First-principles data

Within MACE-MPA-0 (machine-learned potential), P substituting for S (site 3 of 3) in CdZn3S3Te (Cm) (1 in 12) is found to have an energy of substitution of 1.0 eV. Within DFT-LDA, the Ag(Ni) defect in D019 InNi3 (5.56% Ag substitution) is found to have a density of electronic states g(E) within roughly 0.4 eV on either side of the Fermi level of 1.300 states/eV per atom and a maximum site-projected spin moment of 0.003 μB. Within SG4, AgAl2Cu4Ni(11-20) (#160) (4.1 Å thick) is found to have an electron work function of 4.4 eV. Within DFT-LDA, AlCu2Ta (#123) (remark: doubtful: it includes the strain energy of another functional's geometry) is found to have a formation energy of -0.1 eV atom⁻¹. In the lab, MnC4N6 (Pnnm) shows an ordered moment of 4.61 μB (for Mn, neutron powder diffraction). manganese dicyanamide (#136) was studied in DFT (r2SCAN) (remark: not the ground state), where its maximum site-projected spin moment equals 4.355 μB. Within HSEsol, CsNaPo(100) (#129) (8.0 Å thick) (remark: doubtful: it includes the strain energy of another functional's geometry) is found to have a surface energy of 0.3 J m⁻². A sheet of HfZrS2Se2 (C2/m) (3 layers) was studied in r²SCAN+rVV10, where its ionization potential (IP) equals 6.2 eV. The (110) surface of La4SbSe2S (Imma) (9.1 Å film) was studied in DFT (PBEsol), where its density of electronic states g(E) within roughly 0.2 eV on either side of the Fermi level equals 0.456 states/eV per atom.